Computed values

Task: estimate the GLLB-SC result for rhombohedral MgZnSe₂ (R3̄m).
Answer: computed band gap 1.2 eV

Task: estimate the RPBE result for rhombohedral Ga₄PbSi (R3m) (+2% uniaxial strain parallel to [0001]).
Answer: density of states within about 0.2 eV of the Fermi level 0.426 states/eV per atom

Q: What does DFT-r2SCAN give for La2IrIn8 (P4/mmm) (+3.6% biaxial strain in the (001) plane, other dimensions held)?
A: The density of states within about 0.4 eV of the Fermi level is 0.424 states/eV per atom, the energy relative to the unstrained cell is 29.81 meV/atom and the mean in-plane stress, positive in tension is 4.795 GPa.

Q: What does DFT-r2SCAN give for HfTi2VO8 (Pmmm) (remark: doubtful: it includes the strain energy of another functional's geometry)?
A: The formation energy is -3.2 eV per atom.

Task: estimate the rev-vdW-DF2 result for monoclinic WReTe₄ (Cm).
Answer: mean distance from the Re site to its 6 nearest neighbours 2.725 Å

Task: estimate the DFT-PBE result for orthorhombic Fe₅Ni (Cmmm) ((001) in-plane biaxial strain of -0.75%).
Answer: longest distance from Ni to its first shell of neighbours 2.491 Å and strain normal to the (001) plane 0.588 %

Q: What does DFT-PBE give for TiRuO4 (P21/c)?
A: The magnetic moment is 0.1 μB per atom.

Task: estimate the rev-vdW-DF2 result for monoclinic MnPS₃ (manganese thiophosphate) (C2/m).
Answer: largest spin moment on one atom 4.156 μB
When it is measured, the ordered moment is 4.43 μB (for Mn, by neutron diffraction).

Q: What does DFT-PBE give for SnZn2O3 (P3m1)?
A: The formation energy is -1.3 eV per atom.

Task: estimate the DFT-PBE result for monoclinic Ce₂YLuO₆ (Pm).
Answer: largest spin moment on one atom 0.918 μB

Q: What does MS2 give for a nanosheet of ZrS₂ (zirconium(IV) sulfide)?
A: The ionization energy is 6.7 eV.

Task: estimate the DFT-PBEsol result for Au4InSb (F-43m) (at 4 GPa).
Answer: volume 20 Å³ per atom